Computed values

optB86b-vdW run on andradite (Ca₃Fe₂Si₃O₁₂) finished: incompressibility = 145 GPa [experimental value: bulk modulus 157 GPa (andradite, garnet, single crystal, 298 K, adiabatic, 96 mol% andradite)]
LDA run on Y₃Fe₅O₁₂ (Ia3̄d) finished: incompressibility = 172 GPa [experimental value: bulk modulus 163.1 GPa (garnet, single crystal, 298 K, from single-crystal stiffnesses)]
vdW-DF-cx run on B1 RbCl finished: incompressibility = 15 GPa [experimental value: bulk modulus 16.2 GPa (rock salt, single crystal, 295 K, adiabatic, ultrasonic pulse)]
r2SCAN, Reuss's bound, as under hydrostatic pressure run on rhombohedral Bi₂Se₃ (R3̄m) finished: incompressibility = 18 GPa [experimental value: bulk modulus 32.9 GPa (powder, equation-of-state fit)]
vdW-DF2 run on η′-Cu₆Sn₅ finished: incompressibility = 50 GPa [experimental value: bulk modulus 84.4 GPa (ultrasonic pulse-echo)]
optB88-vdW run on Cs₂CuCl₄ (Pnma) finished: incompressibility = 16 GPa [experimental value: bulk modulus 15 GPa]
r2SCAN+D4 run on hexagonal ReB₂ (P6₃/mmc) finished: incompressibility = 360 GPa [experimental value: bulk modulus 360 GPa (hexagonal ReB2, synchrotron powder XRD in diamond anvil cell)]
vdW-DF-cx run on rocksalt HfC (Fm3̄m) finished: incompressibility = 253 GPa [experimental value: bulk modulus 241 GPa (298 K)]
rev-vdW-DF2 run on hexagonal close-packed Tc finished: incompressibility = 311 GPa [experimental value: bulk modulus 281 GPa]
HSE06 run on monazite-type CePO₄ finished: incompressibility = 114 GPa [experimental value: bulk modulus 121 GPa (polycrystal)]
r2SCAN0 run on akimotoite (MgSiO₃) finished: incompressibility = 227 GPa [experimental value: bulk modulus 212 GPa (ilmenite, adiabatic)]
SCAN run on stibnite Sb₂S₃ finished: incompressibility = 28 GPa [experimental value: bulk modulus 26.9 GPa]
vdW-DF2 run on 312 MAX phase Ti₃GeC₂ finished: incompressibility = 149 GPa [experimental value: bulk modulus 179 GPa (anvil cell compression)]
PBE0 run on MnWO4 (P2/c) finished: incompressibility = 135 GPa [experimental value: bulk modulus 131 GPa (single crystal, high-pressure single-crystal diffraction of Macavei and Schulz)]
rev-vdW-DF2 run on inverse spinel MgIn₂S₄ (Imma) finished: incompressibility = 68 GPa
optB88-vdW run on Na (Im-3m) finished: incompressibility = 8 GPa [experimental value: bulk modulus 6.8 GPa (bcc, 298 K)]
r2SCAN+D4 run on CrOCl (Pmmn) finished: incompressibility = 47 GPa [experimental value: bulk modulus 29 GPa (orthorhombic FeOCl-type layered ambient phase, single crystal, single-crystal x-ray diffraction in diamond anvil cell)]
BEEF-vdW run on Mo (Im-3m) finished: incompressibility = 257 GPa [experimental value: bulk modulus 272.5 GPa (300 K)]
optB86b-vdW run on W₅B₂₁ (P6₃/m) finished: incompressibility = 285 GPa
r2SCAN+D3 run on orthorhombic Fe₇C₃ (Pnma) finished: incompressibility = 257 GPa [experimental value: Fe7C3 (hexagonal, ferromagnetic, P63mc): bulk modulus 201 GPa (300 K, powder XRD in diamond-anvil cell and multi-anvil press)]
rVV10 run on chalcopyrite CuGaTe₂ finished: incompressibility = 47 GPa [experimental value: bulk modulus 44 GPa (chalcopyrite)]
MS2 run on orthorhombic SmAlO₃ finished: incompressibility = 199 GPa [experimental value: bulk modulus 198 GPa (orthorhombic perovskite, Brillouin scattering)]
r2SCAN+D3 run on cubic perovskite BaTiO₃ finished: incompressibility = 185 GPa [experimental value: bulk modulus 200 GPa (cubic perovskite)]
rVV10, Reuss's bound, as under hydrostatic pressure run on triclinic CuWO₄ finished: incompressibility = 83 GPa [experimental value: bulk modulus 139 GPa (triclinic cuproscheelite, high-pressure powder x-ray diffraction)]